Simulation summary

ordered Ba0.5Sr0.5RuO3 (space group P6_3/mmc, No. 194)
functional: GGA-PBEsol
volume: 12.8 Å³/atom

BaSrMgS2Br2 (space group Cmcm)
functional: HSE
volume: 28.2 Å³/atom

Hf2TaIr (space group P4/mmm, No. 123)
functional: r2SCAN+rVV10
volume: 18.3 Å³/atom

RbPdF6 (space group R-3m, No. 166)
functional: r2SCAN+rVV10
volume: 15.2 Å³/atom

Ba2PbF6 (space group Immm, No. 71)
functional: PET-MAD-S 1.6 (machine-learned potential)
volume: 19.0 Å³/atom

TiSnS4 (space group P2_1/c, No. 14)
functional: GGA-PBEsol
volume: 18.9 Å³/atom

Hg4S3Te (space group Pm)
functional: HSE
volume: 28.2 Å³/atom

K2Mg2CuAgSe4 (space group P-1, No. 2)
functional: r²SCAN
volume: 26.9 Å³/atom

InGeTe3 (space group P2_1/m, No. 11)
functional: GGA-PBEsol
volume: 29.9 Å³/atom

V2AuS4 (space group Imm2)
functional: GGA-PBEsol
volume: 18.2 Å³/atom

LaPtO4 (space group P-1, No. 2)
functional: GGA-PBEsol
volume: 14.1 Å³/atom

AuSn (space group P4/mmm, No. 123)
functional: r²SCAN
volume: 21.8 Å³/atom
lab value: AuSn (P63/mmc): volume = 22.35 Å³/atom (diffraction)

LaAuCuGa2 (space group P4/nmm, No. 129)
functional: SevenNet-l3i5 (machine-learned potential)
volume: 20.0 Å³/atom

CuHfP2 (space group P4/nmm, No. 129)
functional: r2SCAN+SOC
volume: 14.8 Å³/atom

Hf3Zr6N (space group Cmc21)
functional: SevenNet-0 (machine-learned potential)
volume: 21.4 Å³/atom

MgB (space group R-3m, No. 166)
functional: GGA-PBEsol
volume: 12.5 Å³/atom